Calculations on MgZn₃O₄ in #156 (+1.5% uniaxial strain along [0001]) with r²SCAN yield a volume of 11.9 Å^3/atom.

With r²SCAN, we obtain for RbO2Cl in Cmcm an enthalpy of formation of -0.77 eV atom⁻¹.

With GGA-PBEsol, we obtain for BaCdB₂O₅ in #5 a m_e* of 0.54 m0.

With PET-MAD-S 1.6+D3(BJ) (machine-learned potential), we obtain for Sr₂CuO₂Cl in #166 a lowest Γ-point phonon frequency excluding acoustic modes (imaginary reported as negative) of 59.52 cm-1, an average κ_L at 300 K of 5.051 W m-1 K-1, a 300 K lattice thermal conductivity (LTC) transverse to the c axis of 5.477 W m-1 K-1, a lattice thermal conductivity in the c direction at 300 K of 4.198 W m-1 K-1 and an average lattice thermal conductivity of the isotopically pure crystal at 300 K of 5.102 W m-1 K-1.

With PET-OMat-S+D3(BJ) (machine-learned potential), we obtain for Ca₂VN₃ in #15 a volume of 14.1 Å^3/atom.

With MS2, we obtain for NaSnAs in #160 a calculated energy band gap of 0.72 eV. Measurements on NaSnAs (P63mc) find a band gap of 0.65 eV (powder, diffuse reflectance).

Calculations on Sn₄Se₃Te in #166 (on the lattice of Pb4Se3Te) with GGA-PBEsol yield a lowest Γ-point phonon frequency excluding acoustic modes (imaginary reported as negative) of -54.61 cm-1.

With HSE, we obtain for NaCaLuH₆ in #174 a calculated energy band gap of 4.23 eV.

Calculations on HgSiF6 in R-3 with PET-MAD-S 1.6 (machine-learned potential) yield a volume of 12.5 Å^3/atom.

With WC, we obtain for ZrCrAu₈ in #83 (on the lattice of ZrTiAu8) (remark: doubtful) a spin polarisation near the Fermi level of 41.59 %.

Calculations on Co2Fe3 in C2/m (+2.4% biaxial strain in the (001) plane, other dimensions held) with PBEsol+DMFT yield a largest paramagnetic-state d-shell local moment at long times of 2.238 Bohr magnetons and a largest instantaneous d-electron local moment of 2.601 Bohr magnetons.

With GGA-PBEsol, we obtain for ZnSnP₂ in #115 (remark: without LO-TO splitting) a highest-frequency Γ mode without LO–TO splitting of 330 cm-1.

Calculations on In₃Al₂P₅ in #119 (+2% biaxial strain in the (001) plane) with rev-vdW-DF2 yield a calculated energy band gap of 1.16 eV. Experiment gives In3Al2P5 (alloy, P63mc) a band gap of 2.23 eV (nanostructure, 300 K, photoluminescence).

Calculations on CaGa₂Si₂ in #164 with HSE yield a density of states within about 0.2 eV of the Fermi energy of 0.112 states/eV per atom.

Calculations on SrAl2S2Se2 in Cccm with GGA-PBEsol yield a shear sound speed (polycrystalline) of 2.542 km s⁻¹ and a Debye temperature (elastic) of 289.2 K.

Calculations on TlHBr in #71 with GGA-PBEsol yield a unit-cell parameter a of 4.591 Å, a lattice parameter b of 4.593 Å, a mass density of 5.364 g/cm3 and a mean nearest-neighbour distance of 2.293 Å.